Simulation summary

PmAg5Zn in I-4m2
functional: r2SCAN meta-GGA
average volume per atom: 19.0 Å³ per atom

cubic Al₂Ga₃Lu₃O₁₂ in No. 230
functional: HSE06 hybrid DFT
average volume per atom: 11.0 Å³ per atom

triclinic Ni₂SrO₅ in No. 2, non-spin-polarized
functional: r²SCAN+rVV10
average volume per atom: 11.9 Å³ per atom

monoclinic In₂Rh₂LuCa in No. 11
functional: r2SCAN meta-GGA
average volume per atom: 21.0 Å³ per atom

rhombohedral ZnHfB₂O₆ in No. 148
functional: GGA-PBE
average volume per atom: 10.2 Å³ per atom

monoclinic VFe₂S₄ in No. 9
functional: r²SCAN+rVV10
average volume per atom: 16.5 Å³ per atom

tetragonal Zr₃HfO₈ in No. 121
functional: r2SCAN meta-GGA
average volume per atom: 11.2 Å³ per atom

cubic Tc₂RbCsCl₆ in No. 225
functional: r²SCAN+rVV10
average volume per atom: 27.9 Å³ per atom

monoclinic S₄P₂F₁₂ in No. 12
functional: r²SCAN+D4
average volume per atom: 14.7 Å³ per atom

tetragonal Hg₂Cl in No. 139
functional: r²SCAN+rVV10
average volume per atom: 26.6 Å³ per atom

BeSO4 in Cc
functional: r2SCAN meta-GGA
average volume per atom: 11.9 Å³ per atom
expt.: BeSO4 (I-4): volume = 11.59 Å³/atom (diffraction)

MnFe2P in I-4
functional: r2SCAN meta-GGA
average volume per atom: 11.9 Å³ per atom